{"formula": "HfZr4Zn5", "sg": "P4/mmm", "xc": "DFT-LDA", "remark": "doubtful: it includes the strain energy of another functional's geometry", "ΔH_f [eV/atom]": -0.27}
{"formula": "Ir2CoNiSi2", "sg": "P3m1", "xc": "HSE06 hybrid DFT", "remark": "doubtful: it includes the strain energy of another functional's geometry", "ΔH_f [eV/atom]": -0.39}
{"formula": "Cr2NiCu", "sg": "P4/mmm", "xc": "r2SCAN meta-GGA", "ΔH_f [eV/atom]": 0.17}
{"formula": "PbTaNbO6", "sg": "P-1", "case": "67% unlike-species pairs, P-1 ordering", "xc": "SevenNet-l3i5 (machine-learned potential)", "ΔH_f [eV/atom]": -2.40}
{"formula": "BaGa2HfO6", "sg": "R-3", "xc": "MACE-MPA-0+D3(BJ) (machine-learned potential)", "ΔH_f [eV/atom]": -2.72}
{"formula": "BaPrAlO4", "sg": "Cmcm", "xc": "MACE-MPA-0 (machine-learned potential)", "ΔH_f [eV/atom]": -3.11}
{"formula": "ScAl2SiNO", "sg": "R-3m", "xc": "r2SCAN meta-GGA", "ΔH_f [eV/atom]": -1.44}
{"formula": "MnCo2PdNi4", "sg": "Pmmm", "xc": "DFT (PBEsol)", "ΔH_f [eV/atom]": 0.03}
{"formula": "CdZn3S3Se", "sg": "Cm", "xc": "DFT (PBEsol)", "ΔH_f [eV/atom]": -0.70}
{"formula": "Cs3FeS4", "sg": "I4/mmm", "xc": "r2SCAN meta-GGA", "remark": "not the ground state", "ΔH_f [eV/atom]": -0.85}
{"formula": "CaTaN2", "sg": "I41/amd", "xc": "PET-OMAD-S (machine-learned potential)", "ΔH_f [eV/atom]": -1.26, "lab value": "CaTaN2 (R-3m): formation enthalpy = -643.7 kJ/mol (powder, high-temperature oxide melt drop solution calorimetry)"}
{"formula": "TaNb3Co2Si4", "sg": "C2", "xc": "DFT (PBEsol)", "ΔH_f [eV/atom]": -0.76}
{"formula": "BeZnSe2", "sg": "Pmc21", "xc": "HSE06 hybrid DFT", "ΔH_f [eV/atom]": -0.88}
{"formula": "CoRh4", "sg": "I4/m", "xc": "r2SCAN meta-GGA", "ΔH_f [eV/atom]": 0.03}
{"formula": "Si3N", "sg": "Cmmm", "xc": "rev-vdW-DF2", "ΔH_f [eV/atom]": 0.57}
{"formula": "Fe7Pt3PdNi3", "sg": "P4mm", "xc": "r2SCAN meta-GGA", "ΔH_f [eV/atom]": -0.18}
{"formula": "TlSbSe2", "sg": "R-3m", "xc": "RPA@r2SCAN", "remark": "doubtful: it includes the strain energy of another functional's geometry", "ΔH_f [eV/atom]": -0.35}
{"formula": "V3Se2Te4", "sg": "P3m1", "xc": "PET-OMat-S (machine-learned potential)", "remark": "doubtful: it includes the strain energy of another functional's geometry", "ΔH_f [eV/atom]": -0.42}
{"formula": "ZrOsCoGa", "sg": "F-43m", "xc": "RPA@r2SCAN", "ΔH_f [eV/atom]": -0.36}
{"formula": "HfZr2In", "sg": "P4/mmm", "xc": "PET-OMat-S (machine-learned potential)", "ΔH_f [eV/atom]": -0.21}
{"formula": "K4Sn4As2SbP", "sg": "Cm", "xc": "DFT (PBEsol)", "ΔH_f [eV/atom]": -0.36}
{"formula": "TiMn2Ga", "sg": "P4/mmm", "xc": "TM", "remark": "doubtful: it includes the strain energy of another functional's geometry", "ΔH_f [eV/atom]": -0.35}
{"formula": "C2CuN2Se2", "sg": "C2/m", "xc": "DFT-LDA", "remark": "doubtful: it includes the strain energy of another functional's geometry", "ΔH_f [eV/atom]": 0.50}
{"formula": "TiNb2C2", "sg": "P4/mbm", "xc": "r2SCAN meta-GGA", "ΔH_f [eV/atom]": -0.47}